| compound | symmetry | case | theory | theoretical minimum direct energy gap [eV] | experimental value |
|---|---|---|---|---|---|
| orthorhombic MgZnO₂ | Cmmm, no. 65 | initial space group Cmmm, variant 1 | PBE | 2.013 | MgZnO2 (alloy, P63mc): band gap 4.5 eV (film) |
| Sb₄S₃SeTe₂ | - | two-dimensional (2D) nanosheet, uniaxial strain εxx = +2%, x ∥ shortest lattice vector | LDA | 0.924 | - |
| tetragonal PbTiO₃ | - | - | LDA | 2.194 | - |
| W3MoS8 | Imm2 | +3% shear strain between [001] and [010] | GFN1-xTB (tight binding) | 1.605 | Mo0.25W0.75S2 (alloy, P63/mmc): optical gap 1.9 eV (1 layer, reflectance contrast at room temperature) |
| 3R-MoSe₂ | - | - | GW (G0W0@PBE) | 1.968 | MoSe2 (2H, P63/mmc): smallest direct gap 1.69 eV (single crystal, 77 K, A exciton series limit, E perpendicular to c, exciton absorption series) |
| BiInS₃ | - | two-dimensional (2D) nanosheet | HSE03 | 1.319 | - |
| Li3CuO3 | P42/mnm | +3% biaxial strain in the (001) plane, other dimensions held | LDA | 1.080 | - |
| PbCl2 | Fm-3m | - | PBE0@PBE | 5.948 | PbCl2 (Pnma): band gap 4.86 eV (probably a direct gap, at an unstated temperature, from optical spectra, on microcrystals embedded in NaCl) |